{"compound": "In4TeSeS2", "space_group": "P3m1", "method": "HSE06@PBE", "calculated direct band gap [eV]": 0.715}
{"compound": "ZrAl2MgO6", "space_group": "R32", "method": "HSEsol", "calculated direct band gap [eV]": 5.327}
{"compound": "ScAl2LaO6", "space_group": "P3m1", "method": "PBE", "calculated direct band gap [eV]": 2.962}
{"compound": "MgLaScO4", "space_group": "I4mm", "system": "at 2 GPa", "method": "PBEsol", "calculated direct band gap [eV]": 2.880}
{"compound": "Li3N", "space_group": "P6/mmm", "system": "-1% biaxial strain in the (0001) plane", "method": "GW (G0W0@PBEsol)", "calculated direct band gap [eV]": 2.109}
{"compound": "HgCd5Se6", "space_group": "Cm", "system": "-2.4% uniaxial strain along [100]", "method": "PBEsol", "calculated direct band gap [eV]": 0.212}
{"compound": "MoWS2Te2", "space_group": "Cm", "system": "+1.5% biaxial strain in the (100) plane, other dimensions held", "method": "GW (G0W0@PBEsol)", "calculated direct band gap [eV]": 1.346}
{"compound": "BiNbLi2O6", "space_group": "R3", "method": "r2SCAN", "calculated direct band gap [eV]": 1.982}
{"compound": "LiNaO", "space_group": "P6_3/mmc", "method": "GW (G0W0@LDA)", "calculated direct band gap [eV]": 5.251}
{"compound": "BaNiO3-type ZrBaSe3", "system": "at 3 GPa", "method": "HSE06", "calculated direct band gap [eV]": 0.152}
{"compound": "ordered W0.25Mo0.75O3", "space_group": "Pm", "system": "+2.4% uniaxial strain along [100]", "method": "PBEsol", "calculated direct band gap [eV]": 2.550}
{"compound": "double perovskite WZnSr2O6", "space_group": "P2_1/c", "method": "WC", "calculated direct band gap [eV]": 3.209}
{"compound": "KI", "space_group": "Pm-3m", "method": "GW (G0W0@PBE)", "calculated direct band gap [eV]": 5.681, "expt.": "KI (rocksalt, Fm-3m): band gap 6.3 eV (80 K, direct, Γ15(3/2)-Γ1 interband threshold, optical absorption)"}
{"compound": "SnSi11", "space_group": "R3", "system": "+4.5% biaxial strain in the (0001) plane", "method": "GFN1-xTB (tight binding)", "calculated direct band gap [eV]": 0.304}
{"compound": "ideal beta-cristobalite GeO2", "method": "PBEsol", "calculated direct band gap [eV]": 2.794, "expt.": "GeO2 (rutile, P42/mnm): band gap 4.68 eV"}
{"compound": "Al2Ga3ScN6", "space_group": "Cm", "system": "+0.75% uniaxial strain along [100]", "method": "PBE", "calculated direct band gap [eV]": 2.619}
{"compound": "cubic PbTiO3", "space_group": "Pm-3m", "method": "LDA", "calculated direct band gap [eV]": 1.467}
{"compound": "Ga3Al4P2As5", "space_group": "Cm", "method": "HSE06@PBE", "calculated direct band gap [eV]": 2.369}
{"compound": "h-BN-type MgO", "system": "-0.8% biaxial strain in the (11-20) plane", "method": "GW (G0W0@PBE)", "calculated direct band gap [eV]": 5.540, "expt.": "unstrained MgO (Fm-3m): band gap 8.0 eV (probably optical gap)"}
{"compound": "cubic double perovskite WCaSr2O6", "system": "at 4 GPa", "method": "HSE06@PBE", "calculated direct band gap [eV]": 4.771, "expt.": "WCaSr2O6 (P21/c) at ambient pressure: band gap 3.6 eV (powder, diffuse reflectance)"}
{"compound": "PtAs2", "space_group": "Pa-3", "method": "PBEsol", "remark": "doubtful: the gap is so narrow that the bands may be crossed or inverted", "calculated direct band gap [eV]": 0.776}
{"compound": "GeSc4Te7", "space_group": "P-3m1", "system": "-1.6% biaxial strain in the (0001) plane", "method": "HSEsol", "calculated direct band gap [eV]": 1.809}
{"compound": "Ti2ZrHfO8", "space_group": "Pm", "system": "-0.75% uniaxial strain along [010]", "method": "HSE06+D3(BJ)", "calculated direct band gap [eV]": 4.806}
{"compound": "Ga4PN3", "space_group": "P-43m", "method": "SCAN", "remark": "doubtful: the gap is so narrow that the bands may be crossed or inverted", "calculated direct band gap [eV]": 0.135}
{"compound": "Ca2NI", "space_group": "R-3m", "system": "-3% uniaxial strain along [11-20]", "method": "r2SCAN+D4", "calculated direct band gap [eV]": 2.710}
{"compound": "GaB2P3", "space_group": "Cmc2_1", "system": "+1.2% biaxial strain in the (100) plane", "method": "HSE06@PBE", "calculated direct band gap [eV]": 1.353}
{"compound": "LiF", "space_group": "Fm-3m", "method": "GW (G0W0@PBE)", "calculated direct band gap [eV]": 14.29, "expt.": "band gap 13.6 eV (NaCl structure)"}
{"compound": "ordered CaS0.5Se0.5", "space_group": "P-6m2", "method": "PBE0@PBE", "calculated direct band gap [eV]": 4.378}
{"compound": "alpha-GeS", "system": "+3% biaxial strain in the (100) plane", "method": "PBE0@PBE", "calculated direct band gap [eV]": 2.683, "expt.": "unstrained GeS (Pnma): smallest direct gap 1.6 eV (single crystal, room-temperature absorption)"}
{"compound": "BeCl2", "space_group": "P-3m1", "method": "HSE06@PBE", "calculated direct band gap [eV]": 7.658}
{"compound": "ordered GeS0.25Te0.75", "space_group": "Pm", "system": "-1% uniaxial strain along [001]", "method": "HSE06", "calculated direct band gap [eV]": 0.750}
{"compound": "ordered AlSe0.75S0.25", "space_group": "P3m1", "system": "+1.5% biaxial strain in the (0001) plane", "method": "HSE06@PBE", "calculated direct band gap [eV]": 2.682}